RbGa3O5 (Pmma), (011) surface by r2SCAN -> ionization potential (IP) 5.1 eV
TiVO4 (No. 11), (011) slab by r2SCAN+rVV10 -> ionization potential (IP) 5.5 eV
TlAl3Mo3O11 (No. 186), (10-10) slab by r2SCAN -> ionization potential (IP) 5.0 eV
Tl2WO4 (No. 164), (0001) slab by r2SCAN -> ionization potential (IP) 5.8 eV
NaLiS (Pnma), (100) surface by r2SCAN -> ionization potential (IP) 3.5 eV
CaHf(BO3)2 (No. 148), (01-12) slab by r2SCAN -> ionization potential (IP) 7.8 eV
Rb15Sc7Ir8O30 (No. 12), (010) slab by r2SCAN -> ionization potential (IP) 2.0 eV
SrMgB2O5 (No. 61), (010) slab by r2SCAN -> ionization potential (IP) 5.9 eV
cubic SrTiO3 (Pm-3m), (100) surface by r2SCAN -> ionization potential (IP) 4.2 eV; vs observed: SrTiO3 (cubic perovskite, Pm-3m): ionisation energy 7.5 eV ((001) face, photoelectron spectroscopy)
LiYO2 (No. 166), (0001) slab by r2SCAN -> ionization potential (IP) 4.7 eV
Hf3TiO2N4 (Ibca), (111) surface by r2SCAN -> ionization potential (IP) 5.5 eV
Hg3Zn3Se4S2 (No. 113), (001) slab by r2SCAN+rVV10 -> ionization potential (IP) 5.3 eV
CuZrO3 (P21/c), (100) surface by r2SCAN+U+rVV10 -> ionization potential (IP) 5.7 eV
ordered Mg0.25Hg0.75S (No. 121), (001) slab by r2SCAN -> ionization potential (IP) 6.0 eV
Sr2BN2F (Pnma), (210) surface by r2SCAN -> ionization potential (IP) 3.5 eV
BaSr3Te2Se2 (No. 129), (001) slab by r2SCAN+rVV10 -> ionization potential (IP) 3.8 eV
CsCu2PaSe4 (No. 12), (001) slab by r2SCAN -> ionization potential (IP) 2.6 eV
FrScTe2 (No. 15), (001) slab by r2SCAN -> ionization potential (IP) 5.2 eV
NbMoO4 (Pbcn), (111) surface by r2SCAN -> ionization potential (IP) 4.6 eV
GaSbO4 (No. 109), (100) slab by r2SCAN -> ionization potential (IP) 8.1 eV
NaY2Al7C7 (No. 187), (0001) slab by r2SCAN -> ionization potential (IP) 1.6 eV
Sr2Pa2O7 (Fd-3m), (211) surface by r2SCAN -> ionization potential (IP) 3.7 eV
Na2MgSn (P63/mmc), (0001) surface by r2SCAN -> ionization potential (IP) 2.2 eV
Sn3O4 (P21/c), (100) surface by r2SCAN -> ionization potential (IP) 5.4 eV
Sr(NO3)2 (Pa-3), (111) surface by r2SCAN -> ionization potential (IP) 8.0 eV
Ce2ZrO6 (No. 15), (31-1) slab by r2SCAN -> ionization potential (IP) 6.6 eV
Sc2TeSe2 (No. 71), (011) slab by r2SCAN+rVV10 -> ionization potential (IP) 5.8 eV
ThTe3 (No. 11), (001) slab by vdW-DF-cx -> ionization potential (IP) 5.6 eV
Tl2SrO2 (No. 166), (0001) slab by r2SCAN -> ionization potential (IP) 5.2 eV
Ba2PbGe2O7 (No. 2), (001) slab by r2SCAN+rVV10 -> ionization potential (IP) 5.4 eV
AlCrO3 (P63/mmc), (0001) surface by r2SCAN -> ionization potential (IP) 5.4 eV
Sr2ThO4 (No. 55), (010) slab by r2SCAN -> ionization potential (IP) 4.2 eV